First-principles data

[r2SCAN+D3(BJ)] Mg₃Cd₅Se₂Te₆ (R3m, no. 160), neutral Mg-on-Cd antisite (site 2 of 5), 48-site supercell: computed widest gap near the Fermi level = 1.238 eV, computed gap between filled and empty levels = 1.238 eV
[HSE] CuInTe₂ (P-4m2, no. 115), 2D sheet, layer count 3: computed smallest direct gap = 1.079 eV [measured: bulk CuInTe2 (I-42d): band gap = 0.95 eV]
[GGA-PBE] (11-20) InBP₂ surface (R3m, no. 160), 5.4 Å thick layer: electron affinity = 3.90 eV
[HSE06@PBE] InGaSe₂ (P3m1, no. 156), 2D sheet, layer count 2: electron affinity = 4.36 eV